cubic perovskite cesium lead iodide, at 3 GPa by LDA → cell volume per atom 41.6 Å3/atom [lab value: CsPbI3 (Pnma) at ambient pressure: volume = 44.51 Å³/atom (295 K, diffraction)]
Ag2ZnPbS4 [I-42m], +1.2% biaxial strain in the (100) plane by SevenNet-l3i5 (machine-learned potential) → cell volume per atom 24.3 Å3/atom
rhombohedral MgGeN2 (magnesium germanium nitride) [R3m], +1% equibiaxial strain in (0001) by PET-OMAD-S (machine-learned potential) → cell volume per atom 12.2 Å3/atom
hexagonal InS (indium monosulfide) [P6_3/mmc], B4-type starting model by optB86b-vdW → cell volume per atom 27.4 Å3/atom [lab value: InS (Pnnm): volume = 23.29 Å³/atom (diffraction)]